Calculated properties

Within r2SCAN+rVV10, LaO (space group Fddd) is found to have a mean atomic volume of 25.0 Å³/atom.
Within r2SCAN, GaAg2TlF6 (space group R-3) is found to have a mean atomic volume of 15.5 Å³/atom.
KPuI4 (space group Cmc21) was studied in r2SCAN+U, where its mean atomic volume equals 49.8 Å³/atom.
Co2RuInN (space group P4/mmm) was studied in r2SCAN, where its mean atomic volume equals 12.1 Å³/atom.
Within r2SCAN, Ga3Rh5 (space group Cmmm) is found to have a mean atomic volume of 13.7 Å³/atom.
beta-Eu2SiO4 was studied in r2SCAN, where its mean atomic volume equals 13.8 Å³/atom. When Eu2SiO4 (Pnma) is measured, the volume is 14.10 Å³/atom (diffraction).
Within r2SCAN, ZnCo2MnC (space group P4/mmm) is found to have a mean atomic volume of 11.1 Å³/atom.
Within r2SCAN, Sn2FeY6 (space group P-62m) is found to have a mean atomic volume of 28.0 Å³/atom.
Ga3ZnIr4Ca2 (space group P-4m2) was studied in r2SCAN, where its mean atomic volume equals 18.1 Å³/atom.
Ga2In (space group I4/mmm) was studied in r2SCAN, where its mean atomic volume equals 20.8 Å³/atom.
Within r2SCAN, Co2GeS4 (space group Fd-3m) is found to have a mean atomic volume of 16.4 Å³/atom.
Within r2SCAN, Mn2MgS4 (space group P2/m) is found to have a mean atomic volume of 18.6 Å³/atom.
Rh3Ba2O8 (space group C2/m) was studied in r2SCAN, where its mean atomic volume equals 14.8 Å³/atom.
Ru3Y5 (space group I4/mcm) was studied in r2SCAN, where its mean atomic volume equals 23.6 Å³/atom.
Bi2HgBa2 (space group Cmc21) was studied in r2SCAN+rVV10, where its mean atomic volume equals 39.0 Å³/atom.
CuTiGe (space group P-62m) was studied in r2SCAN, where its mean atomic volume equals 14.5 Å³/atom.
Within r2SCAN, Al12Ir7Ca2 (space group P-6) is found to have a mean atomic volume of 16.3 Å³/atom.
Within r2SCAN, Fe5B2As (space group I4/mcm) is found to have a mean atomic volume of 10.3 Å³/atom.
Within r2SCAN, IrHf2Ge2 (space group C2/m) is found to have a mean atomic volume of 17.6 Å³/atom.
BaCu6Ge2 (space group P4/mmm) was studied in r2SCAN, where its mean atomic volume equals 17.1 Å³/atom.
Ru19Sm5P12 (space group P-62m) was studied in r2SCAN, where its mean atomic volume equals 15.0 Å³/atom.
Within r2SCAN, MgAuAl3 (space group I4mm) is found to have a mean atomic volume of 18.7 Å³/atom.
NbPuCsO6 (space group Imma) was studied in r2SCAN+U, where its mean atomic volume equals 17.1 Å³/atom.
Y5AuTe4 (space group I4/m) was studied in r2SCAN+rVV10, where its mean atomic volume equals 28.6 Å³/atom.